Computed values

With DFT (PBEsol), we obtain for K2H2I3Br (space group P3m1) an atomic volume of 42.5 Å³ per atom.
Calculations on base-centered orthorhombic (BCO) NiTi (-1.5% biaxial strain in the (001) plane) with r²SCAN+rVV10 yield an atomic volume of 13.2 Å³ per atom. When unstrained NiTi (P21/m) is measured, the volume is 13.68 Å³/atom (diffraction).
Calculations on WPt<sub>2</sub>Cu (space group P4/mmm) (-1.5% biaxial strain in the (100) plane) with r²SCAN+SOC yield an atomic volume of 14.1 Å³ per atom.
Calculations on Cd<sub>5</sub>OS<sub>4</sub> (space group I-4m2) with PET-OMAD-S (machine-learned potential) yield an atomic volume of 22.7 Å³ per atom.
Calculations on MoRuAu (space group Fmm2) with HISS yield an atomic volume of 15.4 Å³ per atom.
Calculations on Au<sub>2</sub>SiS<sub>3</sub> (space group Cmc2<sub>1</sub>) with DFT (PBEsol) yield an atomic volume of 23.1 Å³ per atom.
With GFN1-xTB (tight binding), we obtain for Be<sub>3</sub>ZnSeTe<sub>3</sub> (space group Pm) (+2% biaxial strain in the (100) plane) an atomic volume of 22.8 Å³ per atom.
With r2SCAN meta-GGA, we obtain for Fr<sub>3</sub>CsPt<sub>2</sub>H<sub>4</sub> (space group Amm2) an atomic volume of 27.5 Å³ per atom.
Calculations on Ba2SnSbO6 (space group Fm-3m) with vdW-DF-cx yield an atomic volume of 15.1 Å³ per atom.
Calculations on Mn<sub>2</sub>C (space group I4/mcm) with r2SCAN meta-GGA yield an atomic volume of 9.4 Å³ per atom.
Calculations on Ba<sub>4</sub>SbTe<sub>2</sub>I (space group I4/mmm) with MS1 yield an atomic volume of 45.3 Å³ per atom.
Calculations on CaThIBr<sub>5</sub> (space group P1) with PET-MAD-S 1.6+D3(BJ) (machine-learned potential) yield an atomic volume of 37.3 Å³ per atom.
Calculations on tetradymite-type Bi2Te2Se (space group R-3m) (+3% uniaxial strain along [1-100]) with r²SCAN+D3(BJ)-ATM yield an atomic volume of 33.5 Å³ per atom.
With HSE06 hybrid DFT, we obtain for SnSi<sub>3</sub> (space group Imm2) an atomic volume of 23.3 Å³ per atom.
Calculations on YAg<sub>3</sub>Ge (space group P4mm) with HSE06 hybrid DFT yield an atomic volume of 20.8 Å³ per atom.
Calculations on BiSbSTeSe (space group Cm) with rVV10 yield an atomic volume of 30.3 Å³ per atom.
Calculations on LaTaPO (space group P4/nmm) with r²SCAN-L yield an atomic volume of 18.7 Å³ per atom.
With r2SCAN meta-GGA, we obtain for CdPdAu<sub>6</sub> (space group I4/mmm) (at 2 GPa) an atomic volume of 17.2 Å³ per atom.
With DFT (PBEsol), we obtain for Ge5SSeTe3 (space group Cm, #8) (-2% biaxial strain in the (001) plane) an atomic volume of 23.4 Å³ per atom.
Calculations on Y3Al4Ge2 (space group P-62m) with SCAN+rVV10 yield an atomic volume of 20.0 Å³ per atom.
Calculations on AgNO<sub>3</sub> (silver nitrate) (space group R-3c) with vdW-DF2 yield an atomic volume of 14.4 Å³ per atom. In the lab, AgNO3 (Pbca) shows a volume of 12.97 Å³/atom (diffraction).
Calculations on La3Y2LuSb3As3 (space group Cm) with MACE-MPA-0 (machine-learned potential) yield an atomic volume of 29.5 Å³ per atom.
Calculations on Fe<sub>3</sub>GaAl<sub>2</sub> (space group P4/mmm) with DFT-LDA yield an atomic volume of 11.2 Å³ per atom.
Calculations on Y3As2 (space group R-3m) with HSE06 hybrid DFT yield an atomic volume of 27.9 Å³ per atom.
Calculations on MgPt<sub>4</sub>ZnSb (space group P4/mmm) with r2SCAN meta-GGA yield an atomic volume of 16.8 Å³ per atom.
Calculations on Rb5KO2Te (space group P4/mmm) with DFT (PBEsol) yield an atomic volume of 37.1 Å³ per atom.
Calculations on Pd<sub>5</sub>Ge (space group R32) with HSE06 hybrid DFT yield an atomic volume of 14.8 Å³ per atom.
With r2SCAN meta-GGA, we obtain for In<sub>2</sub>Al<sub>2</sub>PAs<sub>3</sub> (space group R3m) an atomic volume of 24.9 Å³ per atom.
With DFT-LDA, we obtain for ScAgIn<sub>2</sub> (space group Fm-3m) an atomic volume of 19.7 Å³ per atom.
Calculations on Cu<sub>5</sub>ZnSe (space group P4/mmm) with AM05 yield an atomic volume of 13.4 Å³ per atom.
Calculations on Lu2PdAg (space group P4/mmm) with MACE-MPA-0 (machine-learned potential) yield an atomic volume of 21.6 Å³ per atom.
Calculations on YZrAs<sub>2</sub> (space group R-3m) with PET-OMAD-S (machine-learned potential) yield an atomic volume of 21.5 Å³ per atom.